Computed values

crystal & space group & case & functional & remark & result & observed \\
\hline
HgAg$_{2}$SiTe$_{3}$Se & P1 & wavelength: 940, thickness: 600, diameter: 5, bias: 1.2, gap: HSE06, bands: hse06 & HSE06, with r2SCAN's spin-orbit correction & - & calculated photodiode band gap 1.43 eV & - \\
SbAsTe3 & R3m & - & HSE06+D3 & - & calculated min. direct gap 0.25 eV; volumetric mass density 6.89 g cm⁻³; energy relative to competing phases 12 meV per atom & - \\
CoLu$_{2}$Ge$_{2}$ & C2/m & - & PBEsol & - & fully quasi-harmonic average linear thermal expansivity at 300 K using the PBEsol functional 11.0 ×10⁻⁶ K⁻¹; proportion of the positive thermal expansion contribution cancelled by negative-Grüneisen phonons at 300 K in PBEsol 4 % & - \\
HfGeTe$_{4}$ & Cmc2$_{1}$ & - & HSE06+D3 & - & calculated min. direct gap 0.66 eV; volumetric mass density 7.75 g cm⁻³; energy relative to competing phases -20 meV per atom & density 7.35 g/cm³ (orthorhombic, 113 K, X-ray density) \\
double perovskite lanthanum magnesium titanate & - & temperature: 300, mass of: Mg, mass: 65.4 & Boltzmann equation in r2SCAN, with Mg's mass set to 65.4 & - & average lattice thermal conductivity at 300 K (BTE, r2SCAN) with the atomic mass of one element changed 4.06 W m-1 K-1; lattice thermal conductivity along the most conductive direction at 300 K (BTE, r2SCAN, atomic mass of one element changed) 4.63 W m-1 K-1; smallest principal component of the lattice thermal conductivity tensor at 300 K from the Boltzmann transport equation with r²SCAN and a modified mass for one element 3.55 W m-1 K-1; κ$_{lat}$ anisotropy ratio (max/min) at 300 K from the r2SCAN phonon BTE with mass substitution on a single element 1.30; κ$_{lat}$ (avg., isotopically pure, 300 K, r2SCAN-BTE, mass of one element modified) 4.07 W m-1 K-1; r²SCAN BTE mode-averaged phonon linewidth normalized by frequency at 300 K with mass substitution on one element 3.01 % & - \\
Nb$_{3}$As & Pm-3n & - & r2SCAN & - & volumetric mass density 8.72 g cm⁻³; energy relative to competing phases 79 meV per atom; cohesive energy of the solid 5.95 eV per atom; N(E$_{F}$) 0.36 per eV per atom & - \\
ZnHg$_{2}$Te$_{3}$ & Imm2 & - & r2SCAN+rVV10 & - & ΔE$_{f}$ -0.3 eV per atom & - \\
η-AuSn4 & Ccce & (111) surface & r2SCAN & - & WF 4.2 eV & - \\
Nb$_{2}$Ta$_{4}$C$_{5}$ & C2/m & - & G0W0@r2SCAN & - & G0W0 electron lifetime at 2 eV 9.4 fs; electron IMFP at 2 eV (G0W0) 3.6 nm; electron IMFP at 5 eV (G0W0) 0.7 nm; G0W0 quasiparticle lifetime of holes 2 eV below the Fermi level 11.4 fs; hole IMFP at 2 eV (G0W0) 5.3 nm & - \\
PdZrSi & Pnma & - & r2SCAN & - & atomic volume 16 Å3/atom & - \\
(0 0 1)-oriented GaLi$_{3}$Cs$_{2}$O$_{4}$ surface & Ibam & - & r2SCAN & - & valence band maximum below the vacuum level 2.3 eV & - \\
InPa & P4/mmm & - & r2SCAN & the magnetic order is undecided & maximum magnetic moment on an individual atom 0.93 Bohr magnetons; saturation magnetic polarisation J$_{s}$ 0.27 T; magnitude of the spin polarization at the Fermi level 38 %; energy by which FM order is favored over the best competing order 0.0 meV per magnetic atom & - \\
Sc$_{2}$GeTe$_{4}$ & C2/m & temperature: 300 & HSE06 & - & largest principal value of the lattice thermal conductivity tensor at 300 K (HSE06, phonon BTE) 1.43 W m-1 K-1; mean lattice contribution to the thermal conductivity at 300 K with all elements monoisotopic (Boltzmann equation, HSE06) 1.10 W m-1 K-1; four-phonon contribution to the total scattering rate of heat-carrying phonons at 300 K (HSE06) 17.92 %; phonon mean-free-path at a normalised accumulated thermal conductivity of 0.5 at 300 K (Peierls–Boltzmann equation, HSE06) 12.3 nm; HSE06 lattice thermal conductivity in the a direction at 300 K from the phonon BTE 0.81 W m-1 K-1; lattice thermal conductivity along the b axis at 300 K from the Boltzmann transport equation with HSE06 1.43 W m-1 K-1 & - \\
Bi$_{5}$Th$_{4}$Ca & Immm & - & r2SCAN & - & net magnetic moment μ 0.0 μ_B/atom & - \\
pyrochlore scandium digermanate & - & - & PBE0 & - & calculated band gap 6.4 eV & - \\
B2 MgLu & Pm-3m & - & r2SCAN & - & atomic volume 26 Å3/atom & volume 25.33 Å³/atom (diffraction) \\